First-principles data

PET-OMAD-S (machine-learned potential) run on Li2MgSnTe4 (I-4), at 2 GPa finished: volume = 30.0 Å³ per atom
vdW-DF3-opt1 run on S10Sn3Zr2 (P-3m1) finished: volume = 22.4 Å³ per atom
DFT-HSE06 run on F5SrZn (C2/c) finished: volume = 16.1 Å³ per atom
DFT-r2SCAN run on Ca2AgAu5Ga4 (Immm) finished: volume = 19.4 Å³ per atom
MS1 run on GeSi (R3m) finished: volume = 21.3 Å³ per atom
MACE-MPA-0 (machine-learned potential) run on Ge3O8Si (P-4), (001)-plane biaxial strain: +1.2% finished: volume = 17.0 Å³ per atom
PET-OMAD-S (machine-learned potential) run on half-Heusler PtSbY, uniaxially strained by -0.75% along [111] finished: volume = 23.2 Å³ per atom [expt.: unstrained PtSbY (F-43m): volume 23.05 Å³/atom (diffraction)]
DFT-r2SCAN run on Al2AsIn2NSb2 (Fmm2) finished: volume = 24.4 Å³ per atom
DFT (LDA) run on AsGa2Sb (P3m1), uniaxially strained by -1.2% along [11-20] finished: volume = 24.8 Å³ per atom
DFT-r2SCAN run on LaLuPS (R3m) finished: volume = 23.3 Å³ per atom
HSE06+D3(BJ) run on Se3TaTeW (P3m1) finished: volume = 20.7 Å³ per atom
DFT-PBEsol run on MgO2Zn (Pmn2_1) finished: volume = 12.3 Å³ per atom
DFT-HSE06 run on CdF3In (Pm-3m) finished: volume = 17.7 Å³ per atom
r2SCAN+SOC run on BaCu2Si (P63/mmc) finished: volume = 21.2 Å³ per atom
r2SCAN-L run on NbPt2 (I4/mmm) finished: volume = 16.5 Å³ per atom [expt.: NbPt2 (Immm): volume 15.60 Å³/atom (diffraction)]
PET-OMat-S (machine-learned potential) run on TaTiHfNb3Si4 (Pm) finished: volume = 16.2 Å³ per atom
MACE-MPA-0 (machine-learned potential) run on Lu3Zr (Pm-3m) finished: volume = 27.3 Å³ per atom
r2SCAN+rVV10 run on cubic GeTe (Fm-3m) finished: volume = 26.1 Å³ per atom [expt.: volume 27.27 Å³/atom (diffraction)]
r2SCAN+D4 run on HgMgS4Zn2 (R3m), (0001)-plane biaxial strain: +2.4% finished: volume = 22.3 Å³ per atom
GFN1-xTB (tight binding) run on AgBr (P4_2/mnm) finished: volume = 33.0 Å³ per atom [expt.: AgBr (Fm-3m): volume 24.04 Å³/atom (diffraction)]
DFT-PBEsol run on S5SnZn4 (Imm2) finished: volume = 21.2 Å³ per atom
MEAM (force field) run on FeNi5 (P-62m) finished: volume = 11.2 Å³ per atom
DFT-r2SCAN run on AlNi2Pt2 (C2/m) finished: volume = 13.0 Å³ per atom
DFT-PBEsol run on Cd3S2Se (Immm) finished: volume = 20.5 Å³ per atom